{"formula": "ordered Ga0.5Al0.5BN2", "sg": "#1", "case": "P1 site ordering, fraction of unlike pairs = 58%", "xc": "PBEsol", "average volume per atom [Å³/atom]": 8.9}
{"formula": "GaZnInO4", "sg": "#160", "case": "in the GaCdInO4 lattice", "observed": "unstrained GaZnInO4 (amorphous): electron mass 0.34 m_e", "xc": "LDA", "CBM effective mass [m0]": 0.16}
{"formula": "FeI2", "case": "sheet, +1% biaxial strain in its plane", "xc": "HSE06", "remark": "not the ground state; doubtful: the run may have ended in a false, metastable or unconverged electronic or spin state", "highest spin moment of any atom [μB]": 3.586}
{"formula": "B27 TiSi", "observed": "a = 6.55, b = 3.64, c = 4.99 Å (published cell of synthetic TiSi, on the paper's own axes), density 4.21 g/cm³ (X-ray)", "xc": "PBEsol", "cell length a [Å]": 6.452, "lattice constant b [Å]": 3.623, "c-axis lattice parameter [Å]": 4.964, "mass per unit volume [g cm⁻³]": 4.348, "mean nearest-neighbour distance [Å]": 2.468}
{"formula": "ordered W0.5Mo0.5S2", "case": "two-dimensional structure, in the WMoSe4 lattice", "xc": "PBE", "EA [eV]": 4.84}
{"formula": "Ge2BiSbS5", "sg": "R3m", "case": "+3% uniaxial strain along [1-100]", "xc": "rev-vdW-DF2", "mean transverse strain ε_trans [%]": -0.937}
{"formula": "PtCu4", "sg": "R-3m", "xc": "r2SCAN", "average DOS within approximately ±0.2 eV of the Fermi level [states/eV per atom]": 0.321}
{"formula": "ordered In0.75Ga0.25Se0.75S0.25", "case": "two-dimensional structure, both in-plane lattice constants changed by +1.5%", "xc": "HSE06", "calculated band gap [eV]": 2.03}
{"formula": "Ge", "observed": "highest zone-centre phonon 301 cm⁻¹ (diamond type, Raman scattering)", "xc": "MACE-MPA-0 (machine-learned potential)", "remark": "without LO-TO splitting", "top zone-centre optical mode [cm⁻¹]": 274}
{"formula": "PbTaCSn", "sg": "#156", "xc": "rev-vdW-DF2", "average volume per atom [Å³/atom]": 21.2}
{"formula": "Co", "sg": "#225", "observed": "Young's modulus 199.7 GPa (β (fcc), 298 K), C11 225 GPa (298 K); Co (P63/mmc): shear modulus 76.5 GPa", "xc": "optB88-vdW", "average DOS within approximately ±0.2 eV of the Fermi level [states/eV per atom]": 1.198, "average vF [10⁵ m/s]": 3.606, "spin polarisation near the Fermi level [%]": -75.35, "Hill-averaged shear modulus GH [GPa]": 99.93, "aggregate Young's modulus Y (VRH) [GPa]": 259.6, "elastic constant C11 [GPa]": 294.0}
{"formula": "InGa2Al3N6", "sg": "#156", "case": "ε_[0001] = -2%, uniaxial", "xc": "PET-OMat-S (machine-learned potential)", "average volume per atom [Å³/atom]": 11.7}